Calculated properties

Experimentally, Li2O (Fm-3m) has a = 4.61 Å (fluorite). At the PBEsol level, dilithium oxide (Fm-3m) shows a lattice constant a of 4.580 Å.
When Ni2P (P-62m) is measured, a = 5.893, c = 3.402 Å (powder X-ray diffraction). According to LAK, hexagonal dinickel phosphide has a lattice constant a of 5.868 Å and a lattice constant c of 3.395 Å.
In experiments on Na3Li(SO4)2·6H2O (R3c), a = 8.44, c = 30.19 Å. At the vdW-DF3-opt2 level, Na3Li(SO4)2·6H2O (R3c) shows a lattice constant a of 8.381 Å and a lattice constant c of 30.062 Å.
At the optB86b-vdW level, K2EuGeSe5 (P2_1/c) shows a lattice constant a of 11.813 Å, a lattice constant b of 9.904 Å, a lattice constant c of 8.763 Å and a cell angle β of 89.74 degrees.
When ScPt (Pm-3m) is measured, a = 3.268 Å (diffraction). According to r2SCAN+rVV10, B2 ScPt has a lattice constant a of 3.272 Å.
In the lab, Nb5Ga3 (I4/mcm) shows a = 10.306, c = 5.07 Å (W5Si3 type). At the PBE level, Nb5Ga3 (I4/mcm) shows a lattice constant a of 10.356 Å and a lattice constant c of 5.080 Å.
In the lab, Sc5Si3 (P63/mcm) shows a = 7.861, c = 5.812 Å (Mn5Si3 type). According to LAK, Sc5Si3 (P63/mcm) has a lattice constant a of 7.917 Å and a lattice constant c of 5.844 Å.
Measurements on Dy2O3 (Ia-3) find a = 10.63 Å (D5_3 (bixbyite type)). According to RPBE, dysprosium sesquioxide (Ia-3) has a lattice constant a of 10.763 Å.
When CsYHgSe3 (Cmcm) is measured, a = 4.223, b = 15.839, c = 10.997 Å (153 K, diffraction, on the paper's own axes). At the BLYP level, CsYHgSe3 (Cmcm) shows a lattice constant a of 4.414 Å, a lattice constant b of 16.862 Å and a lattice constant c of 11.443 Å.
As measured, Sr2YbNbO6 (P21/c) has a = 5.79, b = 5.817 Å (295 K, neutron powder diffraction, on the paper's own axes). At the B3LYP level, double perovskite Sr2YbNbO6 shows a lattice constant a of 5.822 Å, a lattice constant b of 5.885 Å, a lattice constant c of 10.087 Å and a cell angle β of 125.06 degrees.
As measured, NiF2 (P42/mnm) has a = 4.651, c = 3.084 Å (tetragonal). According to PBE+U, rutile nickelous fluoride (P4_2/mnm) has a lattice constant a of 4.759 Å and a lattice constant c of 3.129 Å.
In experiments on LaAlO3 (R-3c), a = 3.791 Å (perovskite, 298 K, pseudo-cubic). At the LDA level, rhombohedral perovskite lanthanum aluminium oxide shows a lattice constant a of 5.302 Å and a lattice constant c of 12.935 Å.
At the revPBE+D3 level, InAlP2 (I-42d) shows a lattice constant a of 5.644 Å and a lattice constant c of 11.231 Å.
In experiments on Cu2CdSnSe4 (I-42m), a = 5.826 Å (tetragonal). According to PBEsol, stannite copper cadmium tin selenide has a lattice constant a of 5.804 Å and a lattice constant c of 11.407 Å.
Experiment gives Ba3Gd2P4S16 (Pbcn) a = 19.127, b = 10.28, c = 12.648 Å (293 K, diffraction, on the paper's own axes). According to r2SCAN+D3, Ba3Gd2P4S16 (Pbcn) has a lattice constant a of 19.126 Å, a lattice constant b of 10.268 Å and a lattice constant c of 12.652 Å.
Experiment gives V4O7 (P-1) a = 5.504 Å (four-circle X-ray diffraction, on the paper's own axes). At the RPBE level, Magnéli phase tetravanadium heptoxide shows a lattice constant a of 5.598 Å, a lattice constant b of 6.871 Å, a lattice constant c of 7.114 Å, a cell angle α of 64.25 degrees, a cell angle β of 70.44 degrees and a cell angle γ of 75.01 degrees.